| compound | space group | case | theory | remark | result | experiment |
|---|---|---|---|---|---|---|
| Cd₃InAlO₆ | R3m, no. 160 | - | SevenNet-l3i5 (machine-learned potential) | - | shear modulus (Hill average) 27.38 GPa; Young's modulus (Hill average) 76.62 GPa; elastic constant C11 154.3 GPa; elastic constant C12 99.59 GPa; elastic constant C13 104.4 GPa; elastic constant C33 240.0 GPa | - |
| GaAlPAs | Pmm2, no. 25 | -1.6% uniaxial deformation along [010] | PBE0@PBE | - | theoretical smallest direct gap 2.660 eV | - |
| double perovskite Ba₂LiOsO₆ | - | +1.5% equibiaxial strain in (111), other strain components zero | GGA-PBE | - | mean distance to the nearest neighbour 2.147 Å; shortest distance from O to its first shell of neighbours 1.918 Å; longest distance from O to its first shell of neighbours 1.918 Å | - |
| cubic PbTiO₃ | - | - | HSE | - | theoretical band gap 2.70 eV | - |
| Ta₂VMn | P2/m, no. 10 | -1% (001) biaxial strain | DFT-LDA | - | volume 14.2 Å³ per atom | - |
| Mn₃Fe₅ | Cmm2, no. 35 | under 12 GPa | GGA-PBEsol | - | volume 10.2 Å³ per atom | - |
| Cr₂OSI₂ | Pmm2, no. 25 | - | rev-vdW-DF2 | - | volume 22.9 Å³ per atom | - |
| VW₂MoS₈ | P3m1, no. 156 | - | TPSS | - | net moment 0.07 μB per atom | - |
| Ag3AsS3 | C2/c | -2% uniaxial strain along [001] | DFT-LDA | - | hole mass (harmonic mean over directions) 0.823 m_e | - |
| rocksalt SrS | Fm3̄m, no. 225 | under 1.5 GPa | r²SCAN | - | mean electron mass 0.41 electron masses | - |
| Co₁₅Ni₈B₆ | Fm3̄m, no. 225 | - | GGA-PBE | - | volume 9.7 Å³ per atom | - |
| CdHgCo₄O₈ | F4̄3m, no. 216 | - | GGA-PBE | - | density 7.366 g/cm³; mean distance to the nearest neighbour 1.977 Å; lattice constant a 8.482 Å; mean distance from the Hg site to its 4 nearest neighbours 2.184 Å | - |
| SnGeSb4Te8 | - | sheet | HSE | - | ionization potential 4.83 eV | - |
| Ga₂S₃ | R3̄c, no. 167 | - | PBEsol+D3(BJ) | doubtful: it includes the strain energy of another functional's geometry | energy of formation -0.73 eV per atom | Ga2S3 (Cc): formation enthalpy -516 kJ/mol (298 K, thermochemical tables) |
| ordered Cd₀.₆₂₅Zn₀.₃₇₅S | Cm, no. 8 | - | MACE-MPA-0+D3(BJ) (machine-learned potential) | - | volume 22.9 Å³ per atom | - |
| SnZrO₃ | R3m, no. 160 | -1% (0001) biaxial strain | r²SCAN | - | volume 14.5 Å³ per atom | - |
| low-temperature Li₃AsO₄ | - | +1.2% uniaxial deformation along [001] | GGA-PBEsol | - | lattice constant a 6.265 Å; lattice constant b 5.385 Å; lattice constant c 5.030 Å; density 3.126 g/cm³; mean distance to the nearest neighbour 1.810 Å; shortest distance from As to its first shell of neighbours 1.723 Å | Li3AsO4 (Pmn21): a = 6.276 Å (powder X-ray diffraction, on the paper's own axes); unstrained Li3AsO4 (orthorhombic, Pmn21): density 3.07 g/cm³ (288 K) |
| filled skutterudite LaRu₄Sb₁₂ | - | - | GGA-PBEsol | - | energy of formation -0.38 eV per atom | - |
| SrCaHfZrO₆ | F4̄3m, no. 216 | under 6 GPa | GGA-PBEsol | - | mean electron mass 0.48 electron masses | - |
| NbCoSn | F4̄3m, no. 216 | +0.75% (001) biaxial strain | GGA-PBE | - | theoretical smallest direct gap 1.259 eV | - |
| W₂MoReS₈ | P3m1, no. 156 | +2.4% axial strain along [112̄0] at fixed cross-section | PBE+D3(BJ) | - | mean distance to the nearest neighbour 2.398 Å; shortest distance from W to its first shell of neighbours 2.405 Å; longest distance from W to its first shell of neighbours 2.421 Å | - |
| Ba₂TaZrO₆ | P4/mmm, no. 123 | under 7.5 GPa | GGA-PBEsol | - | lattice constant a 4.072 Å; lattice constant c 8.171 Å; density 7.879 g/cm³; mean distance to the nearest neighbour 2.192 Å; shortest distance from O to its first shell of neighbours 1.995 Å; longest distance from O to its first shell of neighbours 2.090 Å | - |
| ordered PtS₀.₇₅Se₁.₂₅ | P3m1, no. 156 | +1.2% (0001) biaxial strain | DFT-LDA | - | theoretical band gap 0.00 eV | - |
| Co₃NiGeSi₃ | R3, no. 146 | +2% equibiaxial strain in (0001), other strain components zero | GGA-PBEsol | doubtful | energy relative to the unstrained cell 13.03 meV/atom | - |